DFT results

Compound, Space group, System, Functional, Remark, Result, lab value
B20 NiSi (001), -, 11.2 Å thick layer, DFT (r2SCAN), -, surface formation energy 0.88 J/m^2, -
rhombohedral ordered Ge0.125Si0.875, "R3, #146", -, GFN1-xTB (tight binding), -, DOS near E_F (about ±0.4 eV) 0.231 states/eV per atom, -
tetragonal NbP (110), "I41md, #109", 8.2 Å thick layer, LAK, doubtful: so small a gap may close between the k-points, computed energy band gap 0.07 eV, "bulk NbP (non-centrosymmetric tetragonal, I41md): band gap 0 eV (metallic, no gap)"
wurtzite AlN (10-10), "P63mc, #186", 5.4 Å thick layer, DFT (PBEsol), -, surface formation energy 2.17 J/m^2, -
C54 TiSi2, Fddd, "Hf substituting for Ti, 25% Hf", DFT (PBE), -, DOS near E_F (about ±0.4 eV) 0.351 states/eV per atom, -
Sr2PdO3, Immm, "neutral O vacancy (next to 1 Pd), under +3.6% of biaxial strain in the (001) plane, 30-atom cell", DFT (PBE), -, largest host-atom relaxation distance 0.250 Å, -
TaNb3AsP3, Cm, "(010) surface, 6.7 Å film", PET-OMat-S (machine-learned potential), -, surface formation energy 2.41 J/m^2, -
cubic CoNi3Al4, "Im-3m, #229", -, DFT (PBEsol), -, "DOS near E_F (about ±0.4 eV) 0.521 states/eV per atom; spin polarization near the Fermi level -10.58 %; modulus of rigidity (Hill average) 74.06 GPa; Hill-averaged Young's modulus 194.7 GPa; maximum local spin moment 0.584 μB; energy of mixing ΔE_mix (reference states: CoAl and NiAl, both in space group Pm-3m) 15.87 meV atom⁻¹", -
SnGeSi, C2/m, "(100) surface, 12.4 Å film, hydrogen-capped", PET-OMAD-S (machine-learned potential), -, E_surf with the bulk solid and H2 molecules as reference states 0.429 J/m^2, -
W2Ga5, -, "(100)-cut slab, thickness ≈ 14 Å, Si substituted for the outermost Ga", DFT (PBEsol), -, work function Φ 4.66 eV, -
trigonal PbSi3C4, "P3m1, #156", -, DFT (PBEsol), -, K_0 179 GPa, -
rhombohedral Bi2SSeTe, "R3m, #160", -, PBE+D3(BJ), -, computed energy band gap 0.22 eV, -